Calculated properties

CaZn<sub>2</sub>Sb<sub>2</sub> in P-3m1 | DFT-HSE06 | calculated bandgap: 0.51 eV; vs experiment: band gap 0.26 eV (polycrystal, thermal gap from the Seebeck maximum)
CsRbTc<sub>2</sub>I<sub>6</sub> in Fm-3m | DFT-r2SCAN | largest local moment: 3.69 μB | magnetic polarization J: 0.00 T | energy change from FM to the most stable non-FM ordering: -279 meV per magnetic atom
Cs2TiI2Br4 in I4/mmm | DFT-HSE06 | calculated E<sub>g</sub>^dir: 2.16 eV
HoScO<sub>2</sub>Br<sub>2</sub> in Pmmn | r2SCAN+rVV10 | average volume per atom: 20.1 Å³/atom
RbMgCoF<sub>6</sub> in Imma | DFT-r2SCAN | density ρ: 3.77 g cm⁻³ | energy above the convex hull of competing phases: 19 meV/atom | cohesive energy of the solid: 4.34 eV/atom
RhIrB<sub>2</sub> in P-6m2 | DFT-r2SCAN | ΔH<sub>f</sub>: -0.25 eV/atom
Ti2NiAl3 in P63/mmc | DFT-r2SCAN | density ρ: 4.40 g cm⁻³ | energy above the convex hull of competing phases: -3 meV/atom | cohesive energy of the solid: 4.68 eV/atom | total DOS at the Fermi energy: 0.55 per eV per atom
Bi<sub>2</sub>Mn<sub>2</sub>Se<sub>5</sub> in P-3m1 | DFT-r2SCAN | largest local moment: 4.43 μB | magnetic polarization J: 0.00 T | energy change from FM to the most stable non-FM ordering: -25 meV per magnetic atom
ScOsC2 in Cmcm | DFT-r2SCAN | largest local moment: 0.18 μB | magnetic polarization J: 0.07 T | absolute spin polarisation at the Fermi level: 3 % | energy change from FM to the most stable non-FM ordering: 0.0 meV per magnetic atom
Mg5PbBi2 in P-3m1, compare: mixture | LDA against the same mixture | formation energy with respect to competing phases (LDA): 19 meV/atom
Pb2GaTaO6 in Fm-3m, no spin | DFT-r2SCAN | density ρ: 10.09 g cm⁻³ | cohesive energy of the solid: 5.46 eV/atom
Tl<sub>3</sub>Ag<sub>5</sub>Te<sub>4</sub> in Pm | DFT-PBE | net magnetization: 0.00 μ_B/atom